Within rVV10, Ba2NiWO6 (Fm-3m) is found to have a V/N of 13.6 Å^3/atom. Measurements on it find a volume of 13.12 Å³/atom (diffraction). Within HSE06+D3, carobbiite (potassium fluoride) is found to have a V/N of 18.3 Å^3/atom. In the lab, KF (Fm-3m) shows a volume of 19.11 Å³/atom (diffraction). Within r2SCAN0, Eu2W3O12 (C2/c) is found to have a calculated band gap of 4.79 eV. CdCl2-type nickel(II) chloride (on the r2SCAN+U+rVV10 structure) was studied in r2SCAN+U+rVV10 with independent particles and G0W0's gap, where its ε_∞ equals 3.68. cubic strontium hexaboride (Pm3̄m) (on the r2SCAN structure) was studied in HSE06, where its calculated band gap equals 0.42 eV. Measurements on it find a band gap of 1.15 eV (cubic hexaboride, single crystal, ARPES). Cs2AgBiBr6 (Fm-3m) was studied in HSE06, where its maximum phonon frequency at Γ with the non-analytical term correction equals 171 1/cm. orthorhombic Ba₄Ru₃O₁₀ (Cmce) was studied in r2SCAN+D4, where its G (polycrystalline average) equals 49.9 GPa, its polycrystalline elastic modulus E equals 130 GPa, its aggregate Poisson's ratio equals 0.304, its elastic stiffness constant C11 equals 188 GPa, its elastic stiffness constant C12 equals 78.0 GPa and its elastic stiffness constant C13 equals 70.0 GPa. orthorhombic La₂ZrS₅ (Pnma) was studied in revTPSS, where its a-axis lattice constant equals 11.404 Å, its cell parameter along the b axis equals 8.270 Å and its unit-cell edge length c equals 7.389 Å. When it is measured, a = 11.478, b = 8.201, c = 7.38 Å (100 K, diffraction, on the paper's own axes). B1 silver(I) chloride was studied in revPBE, where its elastic stiffness constant C33 equals 36.7 GPa, its elastic stiffness constant C44 equals 6.9 GPa and its elastic stiffness constant C66 equals 6.9 GPa. Experiment gives AgCl (Fm-3m) a C44 of 6.2 GPa (295 K). Within r2SCAN, CrB-type scandium monosilicide is found to have a cohesive energy E_coh of 5.21 eV/atom. cubic Co₂MnSn (Fm3̄m) was studied in rVV10, where its a-axis lattice constant equals 6.014 Å. In the lab, Co2MnSn (Fm-3m) shows a = 6.01 Å (diffraction). Within HSE06+D3, bytízite (Cu₃SbSe₃) is found to have an a-axis lattice constant of 7.897 Å, a cell parameter along the b axis of 10.473 Å and a unit-cell edge length c of 6.632 Å. In experiments on it, a = 7.987, b = 10.614, c = 6.837 Å (diffraction, on the paper's own axes). Within PBE, monoclinic K₂Sn₂S₅ (C2/c) is found to have a formation enthalpy of -0.77 eV/atom. Within vdW-DF-cx, α-arsenic tritelluride (C2/m) is found to have a formation enthalpy of -0.01 eV/atom. As measured, it has a formation enthalpy of -9 kcal/mol (298 K). Within OFR2, trigonal bismuth telluride iodide (P3m1) is found to have a calculated smallest direct band-gap energy E_g,dir of 1.41 eV. Experimentally, BiTeI (P-3m1) has a band gap of 0.38 eV. Within vdW-DF2, hexagonal copper(I) hydride (P6₃mc) is found to have a bulk modulus B of 78 GPa. In experiments on it, the bulk modulus is 72 GPa (wurtzite, powder, equation of state from earlier experiment).